Simulation summary

Compound & Symmetry & System & Theory & Remark & Result & measured \\
\hline
BiTaO$_4$ & Cmc2$_1$, orthorhombic & - & GGA-PBEsol & - & volume 13.8 Å³/atom & BiTaO4 (Pnna): volume 13.72 Å³/atom (diffraction) \\
HfZrS$_3$Te & Cm, monoclinic & -1.5% (100) biaxial strain & rVV10 & - & lowest optical phonon at the zone centre (negative if imaginary) 62.46 cm⁻¹ & - \\
SnMoS$_2$Te$_2$ & P$\bar{6}$m2, hexagonal & - & r2SCAN+rVV10 & - & energy of formation -0.30 eV/atom & - \\
ordered In$_{0.25}$Al$_{0.75}$As & I$\bar{4}$2m, tetragonal & - & HSE & - & highest zone-centre vibration of the computed cell 374.7 cm⁻¹ & - \\
TiSeHI & R3m, rhombohedral & - & rVV10 & - & lowest optical phonon at the zone centre (negative if imaginary) 98.39 cm⁻¹ & - \\
MgLi$_2$SiTe$_4$ & I$\bar{4}$2m, tetragonal & +2% [100] uniaxial strain & r2SCAN+SOC & - & volume 30.5 Å³/atom & - \\
In$_3$Al$_2$P$_2$Sb$_3$ & R3m, rhombohedral & at the lattice parameters of Ga$_3$Al$_2$P$_2$Sb$_3$ & GGA-PBEsol & without LO-TO splitting & top optical phonon 439 cm-1 & - \\
GeBi2Te4 & R-3m & -3.6% uniaxial strain along [1-100] & DFT-LDA & - & energy relative to the unstrained cell 7.708 meV/atom; uniaxial stress, positive in tension -2.156 GPa & - \\